DFT results

| Compound | Symmetry | System | Method | Remark | Result | measured |
|---|---|---|---|---|---|---|
| As1 Pd5 Pt1 | P4/mmm | - | MS-B86bl | - | N(E) within ~0.2 eV of EF 0.674 states/eV per atom | - |
| MgLa4Al | P4/mmm | - | WC | doubtful | N(E) within ~0.2 eV of EF 1.350 states/eV per atom | - |
| Al2 As1 In3 N4 | R3m | -1% biaxial strain in the (10-10) plane | WC | - | N(E) within ~0.2 eV of EF 0.053 states/eV per atom | - |
| Ir1 Zn2 | Fm-3m | - | N12-SX | - | N(E) within ~0.2 eV of EF 0.271 states/eV per atom; mean magnitude of the group velocity on the Fermi surface 9.016 10⁵ m/s | - |
| Hf3MoC4 | Pmmm | - | DFT-HSE06 | - | N(E) within ~0.2 eV of EF 0.299 states/eV per atom | - |
| SnSi4 | I-4m2 | on the lattice of GeSi4 | DFT (LDA) | - | N(E) within ~0.2 eV of EF 0.043 states/eV per atom | - |
| Hf1 Nb1 Pt1 S6 | P3m1 | - | DFT-r2SCAN | - | N(E) within ~0.2 eV of EF 0.263 states/eV per atom | - |
| Cu4 Ti3 | I4/mmm | +0.5% uniaxial strain along [001] | DFT-HSE06 | - | N(E) within ~0.2 eV of EF 0.306 states/eV per atom; DOS spin polarization near EF -3.58 %; maximum local spin moment 0.574 μ_B; E_strained − E_unstrained 0.117 meV/atom; uniaxial normal stress (compression negative) 0.688 GPa | unstrained Cu4 Ti3 (I4/mmm): ordered moment 0.17 μB (single crystal, for Ti, 5 K, single-crystal neutron diffraction) |
| Ga2 Pt1 Sr1 | R-3m | - | BEEF-vdW | - | N(E) within ~0.2 eV of EF 0.831 states/eV per atom; mean magnitude of the group velocity on the Fermi surface 4.305 10⁵ m/s | - |
| ordered ZnZr0.5Ti0.5 | P4mm | - | DFT-PBEsol | - | N(E) within ~0.2 eV of EF 0.781 states/eV per atom; mean magnitude of the group velocity on the Fermi surface 3.077 10⁵ m/s; G_VRH 48.10 GPa; VRH Young's modulus 125.5 GPa; c11 149.6 GPa; c12 73.50 GPa | - |
| Ba1 Cu1 Ga1 Pd1 | R3m | -1.5% biaxial strain in the (0001) plane | DFT-r2SCAN | - | N(E) within ~0.2 eV of EF 0.593 states/eV per atom; mean magnitude of the group velocity on the Fermi surface 5.436 10⁵ m/s; average in-plane stress (tensile positive) -2.275 GPa | - |
| Ag2 Au1 In1 | P4/mmm | on the lattice of Pd2AuIn | DFT-r2SCAN | - | N(E) within ~0.2 eV of EF 0.254 states/eV per atom; mean magnitude of the group velocity on the Fermi surface 12.75 10⁵ m/s | - |
| Ag2 Ga1 Sn1 Sr1 | I4mm | on the lattice of SrAg2GaGe | DFT-HSE06 | - | N(E) within ~0.2 eV of EF 0.330 states/eV per atom | - |
| Au2 K1 | Imma | - | AM05 | - | N(E) within ~0.2 eV of EF 0.217 states/eV per atom | - |
| Cu1 Pd2 | I4/mmm | - | DFT-PBEsol | - | N(E) within ~0.2 eV of EF 1.257 states/eV per atom; mean magnitude of the group velocity on the Fermi surface 3.054 10⁵ m/s; G_VRH 60.46 GPa; VRH Young's modulus 164.1 GPa; c11 291.6 GPa; c12 118.1 GPa | - |
| Pd2 Ta5 | I4/mmm | +2.4% biaxial strain in the (001) plane | LAK | - | N(E) within ~0.2 eV of EF 0.861 states/eV per atom | - |
| As1 La1 Mo1 N1 | P4/nmm | - | DFT-r2SCAN | - | N(E) within ~0.2 eV of EF 0.585 states/eV per atom | - |
| Nb1 Re2 Zr1 | P4/mmm | +3.38% shear strain between [100] and [001] | DFT-PBEsol | - | N(E) within ~0.2 eV of EF 0.594 states/eV per atom; mean magnitude of the group velocity on the Fermi surface 5.410 10⁵ m/s; E_strained − E_unstrained 5.799 meV/atom; shear stress τ 3.377 GPa | - |
| moncheite (platinum ditelluride) | - | +1.5% shear strain between [1-100] and [11-20] | WC | - | N(E) within ~0.2 eV of EF 0.421 states/eV per atom; mean magnitude of the group velocity on the Fermi surface 5.140 10⁵ m/s | - |
| Se1 Ta2 | P4/nmm | +2.4% uniaxial strain along [100], other dimensions held | DFT-r2SCAN | - | N(E) within ~0.2 eV of EF 0.561 states/eV per atom | - |
| Ba2 Cl1 N2 | C2/c | - | HISS | doubtful: a missing or small moment may come from starting with too little spin, or none | N(E) within ~0.2 eV of EF 0.132 states/eV per atom | - |
| In2HfZn3 | P4/mmm | - | DFT-r2SCAN | - | N(E) within ~0.2 eV of EF 0.358 states/eV per atom | - |
| Hf3 In1 Ti1 | Imm2 | +3% uniaxial strain along [100] | DFT-PBEsol | - | N(E) within ~0.2 eV of EF 1.022 states/eV per atom; E_strained − E_unstrained 2.793 meV/atom; uniaxial normal stress (compression negative) 1.488 GPa | - |
| ordered Ba0.5Sr0.5Ag2GeSi | Amm2 | - | WC | - | N(E) within ~0.2 eV of EF 0.333 states/eV per atom | - |